* Ba2GdInSe5 (space group Cmc21): r²SCAN mean atomic volume 31 Å3/atom [experimental value: volume 29.57 Å³/atom (153 K, diffraction)]
* Li2EuGeS4 (space group I-42m): revPBE (remark: in its own antiferromagnetic order) total magnetic moment per atom 0.0 Bohr magnetons per atom
* Cd2SiO4 (space group Fddd): optB86b-vdW elastic constant C33 268 GPa, elastic constant C44 21.2 GPa, elastic constant C66 39.1 GPa
* Nd3Ni13B2 (space group P6/mmm): rVV10 compressional wave velocity vp 5.35 km s⁻¹, transverse elastic wave velocity 2.85 km s⁻¹, T_Debye 397 K [experimental value: Debye temperature 285.9 K (from data over 0.3-300 K)]
* delafossite LaCuO2 (space group R-3m): r2SCAN0 highest phonon frequency as q → 0 including the nonanalytic term 719 cm-1
* HgIn2Te4 (space group I-42m): optB86b-vdW aggregate shear modulus 13.7 GPa, polycrystalline elastic modulus E 35.4 GPa, ν (polycrystalline) 0.290, elastic constant C11 40.2 GPa, elastic constant C12 26.5 GPa, elastic constant C13 21.0 GPa [experimental value: C11 43.1 GPa (defect stannite, single crystal, 77 K, ultrasonic), C12 25.4 GPa (defect stannite, single crystal, ultrasonic pulse superposition), C13 21.8 GPa (defect stannite, single crystal, 77 K, ultrasonic)]
* T′-Nd2CuO4: rVV10 (remark: 4f moments left out) total magnetic moment per atom 0.0 Bohr magnetons per atom
* perovskite KMgF3 (space group Pm-3m): r2SCAN+D4 aggregate shear modulus 52.3 GPa, polycrystalline elastic modulus E 129 GPa, ν (polycrystalline) 0.229, elastic constant C11 152 GPa, elastic constant C12 42.8 GPa, elastic constant C13 42.8 GPa [experimental value: shear modulus 48.8 GPa, Poisson's ratio 0.234 (cubic perovskite, 298 K, Hill average of single-crystal elastic constants, ultrasonic pulse), C11 138.5 GPa (298 K, ultrasonic pulse superposition), C12 44.1 GPa (298 K, ultrasonic pulse superposition)]
* A15 Nb3Sn: r2SCAN+D4 lattice parameter a 5.294 Å [experimental value: a = 5.29 Å]
* Li2PbGeS4 (space group I-42m): HSE06, corrected for spin-orbit coupling ΔEf -0.9 eV/atom
* ZnAl2O4 spinel (space group Fd-3m): r2SCAN+rVV10 cohesion energy 5.89 eV/atom
* CaGeO3 perovskite (space group Pnma): r²SCAN compression modulus 199 GPa [experimental value: bulk modulus 194 GPa (GdFeO3-type perovskite, isothermal, from high-pressure compression)]
* orthorhombic SiSe2 (space group Ibam): r2SCAN0 lattice parameter a 6.190 Å, cell parameter along the b axis 10.142 Å, lattice parameter c 5.852 Å [experimental value: a = 5.998, b = 9.669, c = 5.851 Å (diffraction, on the paper's own axes)]
* MnGeP2 (space group I-42d): r2SCAN+D4 Mn spin moment 3.88 μ_B
* tetragonal BaWO4: AM05 (remark: without LO-TO splitting) top zone-centre optical mode 924 cm-1 [experimental value: highest zone-centre phonon 926 cm⁻¹ (scheelite, single crystal, 300 K, Raman scattering)]
* diamond-cubic Ge: vdW-DF3-opt2 transverse optical phonon frequency at the Γ point 278 cm-1, longitudinal-optical (LO) phonon frequency at the Brillouin zone center 278 cm-1 [experimental value: zone-centre TO phonon 298 cm⁻¹ (diamond, 300 K, Raman), zone-centre LO phonon 301 cm⁻¹ (300 K)]
* NaH3Se2O6 (space group P21/c): revTPSS lattice parameter a 5.891 Å, cell parameter along the b axis 5.070 Å, lattice parameter c 11.641 Å, β 117.66 °
* AlB2-type NbB2 (space group P6/mmm): r2SCANh mean atomic volume 9 Å3/atom
* C15 LaIr2: rVV10 mean atomic volume 20 Å3/atom [experimental value: volume 18.92 Å³/atom (diffraction)]
* tetragonal BaC2: r²SCAN mean atomic volume 23 Å3/atom
* AgCd2GaS4 (space group Pmn21): r2SCAN0 lattice parameter a 8.182 Å, cell parameter along the b axis 6.905 Å, lattice parameter c 6.611 Å [experimental value: a = 8.139, b = 6.939, c = 6.601 Å (293 K, diffraction, on the paper's own axes)]
* Na2Ga2GeS6 (space group Fdd2), geometry: r2SCAN: PBEsol-1/2 calculated minimum direct band gap 3.67 eV [experimental value: band gap 3.1 eV (orthorhombic)]
* hexagonal YAlO3 (space group P63/mmc): LAK mean atomic volume 12 Å3/atom [experimental value: volume 12.34 Å³/atom (diffraction)]
* TlTaS3 (space group Pnma): BLYP ΔEf -0.9 eV/atom
* Bi4O3(BO3)2 (space group P21/c): r2SCANh (remark: of the electrons alone, at long wavelengths) index of refraction (n) 2.18, optical anisotropy Δn 0.0432
* B20 RuGe (space group P213): LDA lattice parameter a 4.798 Å [experimental value: a = 4.846 Å (FeSi type, x-ray diffraction)]
* szomolnokite (FeSO4·H2O): r2SCAN0 mean atomic volume 10 Å3/atom [experimental value: volume 10.12 Å³/atom (193 K, diffraction)]
* zircon-type YPO4: PBEsol, harmonic, on the crystal relaxed again in that (remark: without LO-TO splitting) top zone-centre optical mode 1036 cm-1 [experimental value: highest zone-centre phonon 1056 cm⁻¹ (295 K, micro-Raman)]
* aragonite-type SrCO3: rev-vdW-DF2, Reuss's bound, as under hydrostatic pressure compression modulus 60 GPa [experimental value: bulk modulus 59 GPa (strontianite (aragonite type), single crystal, 298 K, adiabatic, aggregate from single-crystal stiffnesses, Brillouin spectroscopy)]
* Sb2O5 (space group C2/c): revPBE+D3 ΔEf -1.2 eV/atom [experimental value: formation enthalpy -234 kcal/mol (298 K)]
* Eu (space group Im-3m): PBE+D3 Eu spin moment 7.04 μ_B [experimental value: Eu (phase not stated): ordered moment 5.9 μB (for Eu, 4.2 K, neutron diffraction)]
* KOs2O6 (space group Fd-3m): vdW-DF3-opt2 Os spin moment 0.00 μ_B